Experimentally, unstrained Zr3O (R-3c) has a volume of 17.83 Å³/atom (diffraction). Calculations on Zr3O [No. 182] (-0.5% (0001) biaxial strain) with GGA-PBEsol yield a volume of 17.3 Å³/atom.
With r²SCAN, we obtain for CsLuCl2Br2 [No. 160] (P = 0.5 GPa) a volume of 33.0 Å³/atom.